First-principles data

Mn3Fe4Co (space group P2/m), at 10 GPa by MACE-MPA-0 (machine-learned potential) → atomic volume 11 Å^3/atom
C$_4$N$_5$S$_3$ (space group No. 2), at a pressure of 6 GPa by HSE06+D3(BJ) → atomic volume 11 Å^3/atom; vs measured: C4N5S3 (P-1) at ambient pressure: volume = 14.26 Å³/atom (293 K, diffraction)
Ce$_2$O$_2$Cl$_5$ (space group No. 65), under biaxial strain of -1.5% in the (010) plane by MS0 → atomic volume 26 Å^3/atom
Ge (space group P43212), +0.5% biaxial strain in the (001) plane by Tersoff (force field) → atomic volume 22 Å^3/atom; vs measured: unstrained Ge (P43212): volume = 20.45 Å³/atom (diffraction)
Sr$_2$Pd$_4$As$_3$Pb (space group No. 115), under biaxial strain of -1.5% in the (110) plane by MACE-MPA-0 (machine-learned potential) → atomic volume 21 Å^3/atom
LaMnRuP$_2$ (space group No. 22) by DFT (PBEsol) → atomic volume 16 Å^3/atom
Cd3Zn2STe4 (space group R3m) by r²SCAN+rVV10 → atomic volume 30 Å^3/atom
In$_2$B$_3$N$_5$ (space group No. 119), at a pressure of 8 GPa by DFT (r2SCAN) → atomic volume 9 Å^3/atom
AgYS2 (space group R3m) by DFT (r2SCAN) → atomic volume 24 Å^3/atom
Rh3Ni3Ag2Al8 (space group P4/mmm) by hybrid DFT (HSE06) → atomic volume 13 Å^3/atom
Sr$_4$CaO$_5$ (space group No. 87) by DFT (r2SCAN) → atomic volume 17 Å^3/atom
WPd$_3$ (space group No. 223) by EAM (force field) → atomic volume 16 Å^3/atom
Ru$_3$CuAl$_2$ (space group No. 156) by hybrid DFT (HSE06) → atomic volume 13 Å^3/atom
Ba4CrCuF12 (space group C2/m) by DFT (r2SCAN) → atomic volume 16 Å^3/atom
ε-Ag3Sn (space group Pmmn), -1% biaxial strain in the (100) plane by DFT (r2SCAN) → atomic volume 19 Å^3/atom; vs measured: unstrained Ag3Sn (Pmmn): volume = 18.49 Å³/atom (diffraction)
Au$_7$In$_2$Ga$_2$ (space group No. 12), under biaxial strain of -0.5% in the (001) plane by hybrid DFT (HSE06) → atomic volume 20 Å^3/atom
Ca$_6$AlSnO$_2$ (space group No. 225) by PET-OMat-S (machine-learned potential) → atomic volume 23 Å^3/atom
C$_{13}$H$_{10}$N$_4$O$_5$ (space group No. 5), at a pressure of 1.5 GPa by rVV10 → atomic volume 9 Å^3/atom; vs measured: C13H10N4O5 (C2) at ambient pressure: volume = 9.89 Å³/atom (120 K, diffraction)
K2SrCd2Te4 (space group C2/m), -1.6% biaxial strain in the (010) plane by DFT (PBEsol) → atomic volume 34 Å^3/atom
RbAlBiH (space group No. 160) by DFT (PBEsol) → atomic volume 28 Å^3/atom
Sn$_5$Si$_4$C (space group No. 44) by DFT (PBEsol) → atomic volume 24 Å^3/atom
Ir$_2$Pt$_7$ (space group No. 162) by r²SCAN+rVV10 → atomic volume 15 Å^3/atom
CsBrF$_2$ (space group No. 166) by hybrid DFT (HSE06) → atomic volume 32 Å^3/atom
VTaMoIr (space group F-43m) by DFT (PBEsol) → atomic volume 15 Å^3/atom